{"formula": "LiGaSTe", "sg": "Cc, monoclinic", "xc": "MACE-MPA-0+D3(BJ) (machine-learned potential)", "minimum optical phonon frequency ω_min at the Γ point (imaginary modes negative) [cm^-1]": 65.00}
{"formula": "In4BiSb2Se", "sg": "I-42m, tetragonal", "case": "+1% biaxial strain in the (100) plane", "xc": "DFT-PBEsol", "minimum optical phonon frequency ω_min at the Γ point (imaginary modes negative) [cm^-1]": 29.97}
{"formula": "K2NiF4-type barium orthostannate", "case": "+4.5% shear strain between [001] and [100]", "xc": "PBEsol0", "computed lowest direct band-gap energy E_dir [eV]": 5.728, "strain energy Es [meV per atom]": 4.628, "tangential stress [GPa]": 2.075}
{"formula": "orthorhombic yttrium indium oxide", "case": "+1.6% biaxial strain in the (010) plane, other dimensions held", "xc": "DFT-r2SCAN", "minimum optical phonon frequency ω_min at the Γ point (imaginary modes negative) [cm^-1]": -34.95, "orientationally averaged electronic relative permittivity εr,∞": 4.275, "directionally averaged long-wavelength refractive index": 2.068}
{"formula": "TiCo5", "sg": "P-62m, hexagonal", "xc": "DFT-PBEsol", "average volume per atom [Å3/atom]": 11}
{"formula": "TaTi5C3", "sg": "P31m, trigonal", "xc": "DFT-r2SCAN", "average volume per atom [Å3/atom]": 13}
{"formula": "ordered Zr0.5Hf0.5Ru", "sg": "Fm-3m, cubic", "xc": "optB88-vdW", "average volume per atom [Å3/atom]": 17}
{"formula": "Sc4SnC2Se", "sg": "P-6m2, hexagonal", "xc": "optPBE-vdW", "average volume per atom [Å3/atom]": 18}
{"formula": "MgZrIrIn", "sg": "F-43m, cubic", "xc": "LAK", "average volume per atom [Å3/atom]": 19}
{"formula": "zinc-blende indium antimonide", "sg": "F-43m, cubic", "xc": "DFT-PBEsol", "arithmetic mean of the Voigt and Reuss shear moduli [GPa]": 20.46, "Young's modulus (Voigt–Reuss–Hill average) [GPa]": 52.90, "elastic constant C11 [GPa]": 60.67, "elastic constant C12 [GPa]": 33.53, "elastic constant C44 [GPa]": 26.93, "Poisson's ratio νH in the Hill approximation": 0.293, "lab value": "shear modulus = 24.2 GPa (zincblende, isotropic polycrystal average), Young's modulus = 61.9 GPa (zincblende, isotropic polycrystal average), C11 = 67 GPa (single crystal, 298 K), C12 = 36.7 GPa (zincblende, 298 K), C44 = 30.2 GPa (single crystal, 300 K), Poisson's ratio = 0.298 (isotropic average of measured elastic constants)"}
{"formula": "CaAgZnSi2", "sg": "I-4m2", "case": "-1.5% biaxial strain in the (001) plane", "xc": "DFT-r2SCAN", "out-of-plane strain ε⊥ for the (001) orientation [%]": 0.993}
{"formula": "WPt2In", "sg": "P4/mmm", "xc": "PET-MAD-S 1.6 (machine-learned potential)", "bulk modulus B0 [GPa]": 180}